[r²SCAN] Ti5Sb (Cmmm): formation energy from the elements = -0.27 eV/atom
[PET-MAD-S 1.6 (machine-learned potential)] AgCuIn2Bi2 (F222), (110) face, 7.2 Å thick film: specific surface energy = 0.42 J/m2
[r2SCAN+SOC] In3Ga4AlAs8 (Cm), neutral indium vacancy (V_In) (site 1 of 3), 32-atom supercell, elemental reference states (remark: doubtful: it includes the strain energy of another functional's geometry): formation enthalpy = 3.65 eV
[PBEsol] Ti2Nb4CN5 (P1): average DOS within approximately ±0.4 eV of the Fermi level = 0.428 states/eV per atom
[PBEsol] Li2MgMnF6 (R3), neutral manganese-on-magnesium antisite (Mn_Mg), supercell size: 40 atoms: net μ_spin per cell = 25 μ_B, maximum local spin moment = 4.309 μ_B
[PBEsol] FrKI2 (R-3m), (10-10) face, 12.0 Å thick film: ionization potential (IP) = 4.52 eV
[HSEsol] MoGeSi (Fmm2): calculated band-gap energy = 0.00 eV
[HSE06] Mn2Fe3Co2Ni3 (Pm), neutral cobalt vacancy (V_Co) (next to 2 Co, 4 Fe, 4 Mn and 2 Ni), supercell size: 30 atoms: average DOS within approximately ±0.4 eV of the Fermi level = 0.345 states/eV per atom, spin polarisation near the Fermi level = -39.82 %, net μ_spin per cell = 63.83 μ_B, maximum local spin moment = 3.776 μ_B
[N12] Ni6AuAg3InSn (P3m1): formation energy from the elements = 0.04 eV/atom
[r2SCAN+rVV10+SOC] Ge2SnF8 (C2/m), sheet, 1 layer: E_vac − E_CBM = 3.25 eV
[r2SCAN+rVV10] Mo2SSe2Te (Cm), sheet, 2 layers (remark: doubtful): ionization potential (IP) = 5.54 eV
[LDA] SrScSn (P4/nmm), (100) surface, 11.9 Å film: average DOS within approximately ±0.2 eV of the Fermi level = 1.471 states/eV per atom
[r²SCAN] Y5NiSe4 (I4/m): unit-cell edge length a = 9.075 Å, lattice constant c = 5.793 Å, volumetric mass density = 5.702 g/cc, avg. NN distance r_NN = 2.766 Å, minimum distance between any two atoms = 2.658 Å
[HSE06] Sr5Se4Te (I4/m): calculated widest band gap in the vicinity of the Fermi level = 2.921 eV, calculated E_gap (HOMO-LUMO) = 2.921 eV
[r2SCAN+SOC] MgRh4Ge6 (I-42m), (001) face, 9.0 Å thick film: average DOS within approximately ±0.2 eV of the Fermi level = 0.417 states/eV per atom
[LDA] Si7CGe6 (R3), gallium-on-silicon substitution (Ga_Si) (site 3 of 3), 1/14 substitution: calculated widest band gap in the vicinity of the Fermi level = 0.384 eV, calculated E_gap (HOMO-LUMO) = 0.000 eV
[r²SCAN] Mg3La2YAg3 (Amm2): volumetric mass density = 5.563 g/cc, avg. NN distance r_NN = 2.980 Å, unit-cell edge length a = 4.316 Å, cell length b = 13.61 Å, lattice constant c = 7.755 Å, average distance from La to its 11 nearest neighbors = 3.404 Å
[r²SCAN] Cu3Ga3Se2Te4 (C2), lead-on-copper substitution (Pb_Cu) (site 1 of 3), 1/6 substitution: unit-cell edge length a = 37.27 Å, cell length b = 5.986 Å, lattice constant c = 5.874 Å, ⟨d_NN⟩ (dopant site, 4-fold coordination) = 3.019 Å, lattice volume change on a per-atom basis = 5.121 %
[r2SCAN+SOC] Ir2In5 (C2/c): average DOS within approximately ±0.4 eV of the Fermi level = 0.271 states/eV per atom
[HSE06] strontium tellurite (SrTeO3) (P21/c), bismuth-on-tellurium substitution (Bi_Te), 1/8 substitution: calculated widest band gap in the vicinity of the Fermi level = 3.295 eV, calculated E_gap (HOMO-LUMO) = 1.559 eV, net μ_spin per cell = 1 μ_B, maximum local spin moment = 0.282 μ_B
[r²SCAN] Ti3TaIn2C2 (P3m1), Nb substituting for Ta, 1 in 4: substitution energy = -0.07 eV
[PBEsol] ScPd (Cmcm), (001) face, 8.9 Å thick film: WF = 3.92 eV
[HSE06] NaSe (P63/mmc): formation energy from the elements = -0.93 eV/atom; vs observed: formation enthalpy = -193.9 kJ/mol (reaction calorimetry in liquid ammonia)
[LDA] BiRhBr6 (C2) (remark: without LO-TO splitting): maximum zone-center phonon frequency (no LO-TO splitting) = 259 cm⁻¹